Computed values

rhombohedral CsGeBr3 [R3m] by evGW0 from PBE => minimum direct band gap (evGW0) 2.15 eV
hexagonal ordered K0.5Na0.5BeSb [P-6m2] by evGW0 from r²SCAN => minimum direct band gap (evGW0) 1.63 eV
orthorhombic SrBr2 [Pmn21] by evGW0 from r²SCAN => minimum direct band gap (evGW0) 7.09 eV
monoclinic Li6Zr2O7 [C2/c] by evGW0 from r²SCAN => minimum direct band gap (evGW0) 6.95 eV
monoclinic Na2TiO3 [C2/c] by evGW0 from r²SCAN => minimum direct band gap (evGW0) 6.89 eV
zinc blende GaP by evGW0 from r²SCAN => minimum direct band gap (evGW0) 3.06 eV [observed: smallest direct gap 2.78 eV (zincblende, 300 K)]
monoclinic RhSbAs [P21/c] by evGW0 from r²SCAN => minimum direct band gap (evGW0) 0.89 eV [observed: band gap 0.4 eV (ceramic, 300 to 500 K, thermal gap, approximate, resistivity vs temperature)]
tetragonal CsAuSe2 [P4/mbm] by evGW0 from PBE => minimum direct band gap (evGW0) 2.40 eV
zavaritskite (BiOF) [P4/nmm] by evGW0 from PBE => minimum direct band gap (evGW0) 4.90 eV [observed: band gap 3.6 eV (approximate value)]
trigonal SnGe2Te3 [P3m1] by evGW0 from PBE => minimum direct band gap (evGW0) 0.83 eV
defect chalcopyrite HgGa2Se4 by evGW0 from r²SCAN => minimum direct band gap (evGW0) 2.20 eV [observed: smallest direct gap 1.95 eV (thiogallate, 300 K, optical)]
rhombohedral CsGeI3 [R3m] by evGW0 from r²SCAN => minimum direct band gap (evGW0) 1.51 eV [observed: band gap 1.63 eV]
monoclinic AlTaO4 [C2/m] by evGW0 from r²SCAN => minimum direct band gap (evGW0) 7.41 eV
monoclinic KLiSeO3 [Cc] by evGW0 from r²SCAN => minimum direct band gap (evGW0) 8.46 eV
monoclinic Cs3H(SH)2 [C2/m] by evGW0 from r²SCAN => minimum direct band gap (evGW0) 5.75 eV
K4H3(OH) [Cm] by evGW0 from PBE => minimum direct band gap (evGW0) 6.91 eV
K3PdH3 [P4/mmm] by evGW0 from r²SCAN => minimum direct band gap (evGW0) 2.76 eV
monoclinic LaBr3(ClO2)2 [C2/m] by evGW0 from PBE => minimum direct band gap (evGW0) 4.05 eV
orthorhombic KIO3 [Pna21] by evGW0 from r²SCAN => minimum direct band gap (evGW0) 5.73 eV [observed: KIO3 (P1): optical gap 4.02 eV (single crystal, 298 K, optical absorption edge)]
monoclinic YScCl3 [C2/m] by evGW0 from PBE => minimum direct band gap (evGW0) 1.54 eV
alpha-ZrNI [Pmmn] by evGW0 from PBE => minimum direct band gap (evGW0) 2.97 eV
orthorhombic KSnSeCl [Pmn21] by evGW0 from r²SCAN => minimum direct band gap (evGW0) 1.86 eV
cubic RhSbTe [P213] by evGW0 from PBE => minimum direct band gap (evGW0) 1.15 eV
vacancy-ordered double perovskite Rb2TeCl6 [Fm-3m] by evGW0 from r²SCAN => minimum direct band gap (evGW0) 4.81 eV
tetragonal Cd2PI [I-42d] by evGW0 from r²SCAN => minimum direct band gap (evGW0) 2.36 eV
orthorhombic K2PtSe2 [Immm] by evGW0 from PBE => minimum direct band gap (evGW0) 2.98 eV
calcite-type InBO3 by evGW0 from r²SCAN => minimum direct band gap (evGW0) 6.31 eV
tetragonal KLi2NbS4 [I-42m] by evGW0 from r²SCAN => minimum direct band gap (evGW0) 4.07 eV
defect chalcopyrite ZnIn2Se4 by evGW0 from r²SCAN => minimum direct band gap (evGW0) 2.34 eV [observed: smallest direct gap 1.82 eV (thiogallate, 300 K, optical)]
LiBaPO4 [P31c] by evGW0 from r²SCAN => minimum direct band gap (evGW0) 7.95 eV
TaNbS6 [P-1] by evGW0 from PBE => minimum direct band gap (evGW0) 1.20 eV
orthorhombic MgGeN2 [Pmc21] by evGW0 from r²SCAN => minimum direct band gap (evGW0) 4.12 eV [observed: MgGeN2 (Pna21): band gap 4.28 eV (film, optical transmittance)]